First-principles data

Crystal & Space group & Case & Functional & Remark & Result & experiment \\
\hline
monoclinic Zr$_3$Nb$_3$CN$_5$ & Cm & - & DFT-PBE & - & N(E) within ~0.4 eV of E$_F$ 0.355 states/eV per atom & - \\
monoclinic Mn$_2$ZnS$_3$ & C2/m & Immm atomic arrangement & DFT-r2SCAN & not the ground state & N(E) within ~0.4 eV of E$_F$ 0.182 states/eV per atom; spin polarization P close to the Fermi level 12.76 %; largest local spin magnetic moment μ$_{spin}$ 4.270 Bohr magnetons & - \\
orthorhombic WVMo$_2$O$_8$ & Pmmm & - & DFT-PBEsol & - & N(E) within ~0.4 eV of E$_F$ 0.508 states/eV per atom & - \\
monoclinic Cu$_3$CdGe$_4$O$_8$ & Pm & - & r²SCAN+rVV10 & - & N(E) within ~0.4 eV of E$_F$ 0.416 states/eV per atom & - \\
orthorhombic Fe$_6$Co$_5$Ni & Cmmm & - & DFT-PBE & - & N(E) within ~0.4 eV of E$_F$ 0.858 states/eV per atom; spin polarization P close to the Fermi level -65.22 %; largest local spin magnetic moment μ$_{spin}$ 2.778 Bohr magnetons & - \\
K2NiF4-type Sr$_2$MoO$_4$ & - & - & DFT-PBE & - & N(E) within ~0.4 eV of E$_F$ 0.351 states/eV per atom & - \\
tetragonal Ti$_5$MoAl$_{10}$ & P4mm & - & DFT-r2SCAN & - & N(E) within ~0.4 eV of E$_F$ 0.452 states/eV per atom & - \\
MnCo & R-3m & -1% uniaxial strain along [11-20] & DFT-PBE & - & N(E) within ~0.4 eV of E$_F$ 1.619 states/eV per atom; spin polarization P close to the Fermi level 4.20 %; largest local spin magnetic moment μ$_{spin}$ 0.522 Bohr magnetons; strain energy per atom 1.306 meV/atom; uniaxial stress (+ tensile, − compressive) -3.801 GPa & - \\
hexagonal NbW$_3$S$_8$ & P-6m2 & - & DFT (LDA) & - & N(E) within ~0.4 eV of E$_F$ 0.188 states/eV per atom & - \\
Co & Fm-3m & no spin & DFT-r2SCAN & - & N(E) within ~0.4 eV of E$_F$ 2.056 states/eV per atom & - \\
hexagonal WN & P6$_3$mc & initial structure: P63mc & DFT-PBE & - & N(E) within ~0.4 eV of E$_F$ 0.386 states/eV per atom & - \\
monoclinic Nb$_5$Pt$_3$Si$_8$ & Pm & - & rev-vdW-DF2 & - & N(E) within ~0.4 eV of E$_F$ 0.462 states/eV per atom & - \\
infinite-layer SrFeO$_2$ & P4/mmm & magnetic moments reversed on every other (100) plane & optB88-vdW & - & N(E) within ~0.4 eV of E$_F$ 0.536 states/eV per atom; largest local spin magnetic moment μ$_{spin}$ 2.952 Bohr magnetons; energy relative to the ferromagnetically initialized state 91.24 meV per Fe atom & SrFeO2 (P4/mmm): ordered moment = 3.6 μB (for Fe, at 10 K, by neutron diffraction, on a powder) \\
cubic FeNiS$_2$ & Fd-3m & - & DFT (LDA) & - & N(E) within ~0.4 eV of E$_F$ 0.999 states/eV per atom; spin polarization P close to the Fermi level -41.45 %; largest local spin magnetic moment μ$_{spin}$ 2.343 Bohr magnetons & - \\
Mo3ReS5Se3 & Pm, no. 6 & +2% uniaxial deformation along [010], cell otherwise fixed & PBE+D3(BJ) & doubtful & N(E) within ~0.4 eV of E$_F$ 0.282 states/eV per atom & - \\
tetragonal Li$_2$PbGeS$_4$ & P-42$_1$m & - & r²SCAN+rVV10 & - & N(E) within ~0.4 eV of E$_F$ 0.201 states/eV per atom & - \\
trigonal Hf$_4$NbTa$_5$Si$_6$ & P3 & - & DFT (LDA) & doubtful: the average over energy may be far from the value at the Fermi level itself, and can even change the other way & N(E) within ~0.4 eV of E$_F$ 0.678 states/eV per atom & - \\
orthorhombic LiPb & Amm2 & - & PBE+D3(BJ) & - & N(E) within ~0.4 eV of E$_F$ 0.371 states/eV per atom & - \\
monoclinic AgAlSb$_4$O$_{12}$ & P2/m & strained +2.25% in shear between [100] and [010] & PW91 & - & N(E) within ~0.4 eV of E$_F$ 0.064 states/eV per atom & - \\
La2Ni8AlGa & P-6m2 & +6.75% shear strain between [1-100] and [0001] & DFT-r2SCAN & - & N(E) within ~0.4 eV of E$_F$ 0.641 states/eV per atom & - \\
Mg2Cd3Co3O8 & Pm & - & DFT (LDA) & not the ground state & N(E) within ~0.4 eV of E$_F$ 0.558 states/eV per atom; spin polarization P close to the Fermi level -75.61 %; largest local spin magnetic moment μ$_{spin}$ 2.467 Bohr magnetons & - \\
LaTe2 & Pmmn & - & PBE+D3(BJ) & - & N(E) within ~0.4 eV of E$_F$ 0.191 states/eV per atom; ΔE (vs. P4/nmm phase) -0.30 meV/atom & - \\
trigonal Al$_2$NCl & P3m1 & at a pressure of 2 GPa & DFT-r2SCAN & doubtful & N(E) within ~0.4 eV of E$_F$ 0.132 states/eV per atom & - \\
TaNb5C6 & P-6 & - & RPBE & - & N(E) within ~0.4 eV of E$_F$ 0.541 states/eV per atom & - \\
monoclinic TiTa$_5$Ru$_6$ & P2/m & under biaxial strain of -3% in the (010) plane & AM05 & - & N(E) within ~0.4 eV of E$_F$ 0.618 states/eV per atom & - \\
trigonal WSn$_2$TaS$_8$ & P3m1 & - & PBE+D3(BJ) & - & N(E) within ~0.4 eV of E$_F$ 0.231 states/eV per atom & - \\
monoclinic PdNi$_7$Si$_8$ & Cm & under biaxial strain of -3% in the (001) plane & PW91 & - & N(E) within ~0.4 eV of E$_F$ 0.305 states/eV per atom & - \\
cubic RbCuF$_3$ & Pm-3m & - & DFT (LDA) & - & N(E) within ~0.4 eV of E$_F$ 0.324 states/eV per atom & - \\
rhombohedral Ti$_3$Ni$_4$ & R-3 & strained +2.25% in shear between [11-20] and [1-100] & DFT-PBEsol & - & N(E) within ~0.4 eV of E$_F$ 0.895 states/eV per atom; strain energy per atom 0.844 meV/atom; shear stress 0.919 GPa & - \\
ZrTi3Si4 & P21/m & +2.25% uniaxial strain along [010] & DFT-r2SCAN & doubtful: the average over energy may be far from the value at the Fermi level itself, and can even change the other way & N(E) within ~0.4 eV of E$_F$ 0.360 states/eV per atom & - \\
hexagonal Ta$_5$VN$_6$ & P-62m & - & optB88-vdW & - & N(E) within ~0.4 eV of E$_F$ 0.161 states/eV per atom & - \\
PbGe5C2 & P3m1 & at 1.5 GPa & revPBE & - & N(E) within ~0.4 eV of E$_F$ 0.184 states/eV per atom & - \\